Within HSE12, Hg₂Zn₂S₃Se (P3m1) is found to have a calculated E_gap of 1.08 eV.
Pb₃O₄ (Pbam) (+1.5% uniaxial strain along [010]) was studied in DFT-HSE06, where its calculated E_gap equals 1.87 eV. Experimentally, unstrained Pb3O4 (P42/mbc) has a band gap of 2.1 eV (powder, optical).
Within MS2, VRu2 (Immm) is found to have a calculated E_gap of 0.00 eV.
Within DFT-HSE06, NaAcSbH (P6̄m2) is found to have a calculated E_gap of 1.11 eV.
Within GW (G0W0@PBEsol), FeSi₂ (Fm3̄m) (+2.4% biaxial strain in the (001) plane) is found to have a calculated E_gap of 0.00 eV. As measured, unstrained FeSi2 (β, Cmce) has a band gap of 0.85 eV (direct, approximate).
ordered Sn₀.₅Ge₀.₅Se₂ (P4̄2c) was studied in WC, where its calculated E_gap equals 0.28 eV.
Within DD-PBE0, wurtzite-derived BeSiN₂ (at 10 GPa) is found to have a calculated E_gap of 7.09 eV.
Within DFT-HSE06, AgHg₂AlTe₄ (I4̄2m) (at 1.5 GPa) is found to have a calculated E_gap of 1.02 eV.
Within DD-r²SCANH, ordered Ga₀.₅Al₀.₅Sb (Pmm2) is found to have a calculated E_gap of 1.29 eV.
Within HISS, AlB₃As₂P₂ (Fmm2) is found to have a calculated E_gap of 1.62 eV.
Within DFT-HSE06, HfTaWMo (Pm) (on the lattice of TiTaWMo) is found to have a calculated E_gap of 0.00 eV.
YInS₂ (R3m) was studied in DFT-HSE06, where its calculated E_gap equals 1.58 eV.
ZnPtSn (F4̄3m) was studied in WC, where its calculated E_gap equals 0.00 eV.
Within DFT-HSE06, β-Cu2HgI4 (I-42m) is found to have a calculated E_gap of 1.95 eV. When Cu2HgI4 (I-42m) is measured, the band gap is 1.96 eV (film, optical measurement).
Within DFT-HSE06, LaSn₂ (Fd3̄m) (on the lattice of LaIn2) is found to have a calculated E_gap of 0.00 eV.
Within DFT-r2SCAN, In₅GaP₅As (P3m1) (+1% biaxial strain in the (11-20) plane) is found to have a calculated E_gap of 0.41 eV.